Simulation summary

Task: estimate the OFR2 result for beta-uranium sesquinitride.
Answer: volume per atom 13.4 Å3/atom
Experimentally, it has a volume of 13.82 Å³/atom (diffraction).